Simulation summary

Within PBEsol, Mn₃Sm₂Sb₄S₁₂ (space group C2/m, monoclinic) is found to have a cell volume per atom of 20.8 Å3/atom. In experiments on Mn3Sm2Sb4S12 (C2/m), the volume is 22.05 Å³/atom (293 K, diffraction).
m-gallium monotelluride (at the r2SCAN+rVV10 geometry) was studied in r2SCAN+rVV10 with independent particles and HSE06's gap (remark: at long wavelengths), where its refr. index equals 2.99 and its n_max − n_min equals 0.0734.
Ca₅(PO₄)₃F (pentacalcium fluoride triphosphate) (space group P6₃/m, hexagonal) was studied in PBEsol, Reuss's bound at 300 K, on the crystal relaxed again in that, where its bulk modulus equals 84 GPa. In the lab, Ca5(PO4)3F (P63/m) shows a bulk modulus of 94 GPa (fluorapatite, mineral, ultrasonic).
Within HSE06 with spin-orbit coupling, CsVO₃ (cesium vanadium trioxide) (space group Pbcm, orthorhombic) (structure from r2SCAN relaxation) is found to have a computed direct band gap of 4.74 eV.
Within r2SCAN+D3, Li₂SO₄·H₂O (space group P2₁, monoclinic) is found to have a lattice parameter a of 5.399 Å, a b-axis length of 4.760 Å, a unit-cell edge length c of 8.044 Å and a crystallographic angle β of 106.88 °. In the lab, it shows a = 5.448, b = 4.834, c = 8.141 Å (single crystal, 90 K, single-crystal X-ray diffraction, on the paper's own axes).
Within r2SCAN+D3, chalcopyrite cadmium tin diphosphide is found to have a cell volume per atom of 25.1 Å3/atom.
KV4O10 (space group Cmcm) was studied in optB88-vdW (remark: in its own antiferromagnetic order), where its magnetic moment equals 0.00 μB/atom.
A15 V3Ge (space group Pm-3n) was studied in PBEsol, where its cell volume per atom equals 13.0 Å3/atom. Experimentally, it has a volume of 13.61 Å³/atom (diffraction).
Within revPBE, LiCaAlF₆ (lithium calcium aluminium fluoride) (space group P3̄1c, trigonal) is found to have a cell volume per atom of 12.6 Å3/atom. Experiment gives it a volume of 11.63 Å³/atom (diffraction).
Within r2SCANh, CsCl-type IrLu is found to have a ΔH_f of -1.06 eV/atom. When it is measured, the formation enthalpy is -171 kJ/mol (298 K, high temperature calorimetry).
Within G0W0 from r2SCAN, plus r2SCAN's shift by spin-orbit coupling, SnBa₂CsS₄Cl (space group P2₁/c, monoclinic) (at the r2SCAN+rVV10 geometry) is found to have a computed direct band gap of 4.49 eV.
Within HSE06+D3, cadmium thiochromite thiospinel (remark: D3 may have made this false) is found to have a local spin moment on Cr of 2.83 μB. Experiment gives it an ordered moment of 3 μB (normal cubic spinel, single crystal, for Cr, 2 K, SQUID magnetometry).
Within PBE0, chalcopyrite FeAgSe₂ is found to have a cell volume per atom of 24.6 Å3/atom.
CdI2-type manganous iodide was studied in PBE0, where its lattice parameter a equals 4.168 Å and its unit-cell edge length c equals 7.624 Å. Measurements on it find a = 4.16, c = 6.82 Å (CdI2 type).
CdI2-type vanadous chloride was studied in vdW-DF2, where its local spin moment on V equals 2.44 μB.
cementite-type Pd₃Si was studied in vdW-DF-cx, where its lattice parameter a equals 5.717 Å, its b-axis length equals 7.567 Å and its unit-cell edge length c equals 5.292 Å. Experiment gives it a = 5.735, b = 7.555, c = 5.26 Å (diffraction, on the paper's own axes).
Within HSE06, LiNbO3-type lithium metatantalate (structure from r2SCAN relaxation) is found to have a computed E_g of 5.39 eV. In the lab, it shows a band gap of 4.8 eV (powder, UV-vis diffuse reflectance).
Within HSEsol, Bi₄Ge₃O₁₂ (bismuth orthogermanate) (space group I4̄3d, cubic) (remark: of the electrons alone, at long wavelengths) is found to have a refr. index of 1.99 and a n_max − n_min of 0.000. In experiments on it, the refractive index is 2.1 (single crystal, at 480 nm).
Within r2SCAN-L, ZrI₃ (zirconium(III) iodide) (space group Pmmn, orthorhombic) is found to have a lattice parameter a of 6.682 Å, a b-axis length of 13.088 Å and a unit-cell edge length c of 7.565 Å. In experiments on it, a = 6.679, b = 12.594, c = 7.292 Å (293 K, diffraction, on the paper's own axes).
Within DD-r2SCANH with spin-orbit coupling, α-NaFeO2-type BiKSe₂ (at the r2SCAN+rVV10 geometry) is found to have a computed direct band gap of 1.69 eV. In the lab, BiKSe2 (alloy, Fm-3m) shows a band gap of 0.84 eV (diffuse reflectance).
Within r2SCAN+rVV10, B2 ScRu (space group Pm-3m) is found to have a ΔH_f of -0.55 eV/atom. Experiment gives ScRu (Pm-3m) a formation enthalpy of -89 kJ/mol (powder, direct synthesis calorimetry).
CaC2 (space group I4/mmm) was studied in revPBE, where its lattice parameter a equals 3.946 Å and its unit-cell edge length c equals 6.433 Å. When it is measured, a = 3.89, c = 6.38 Å (I, tetragonal).
Na2O (space group Fm-3m) was studied in rVV10, where its computed direct band gap equals 1.85 eV.
perovskite potassium metatantalate was studied in HSEsol, where its highest vibrational frequency at Γ including longitudinal-transverse optical splitting equals 827 cm^-1.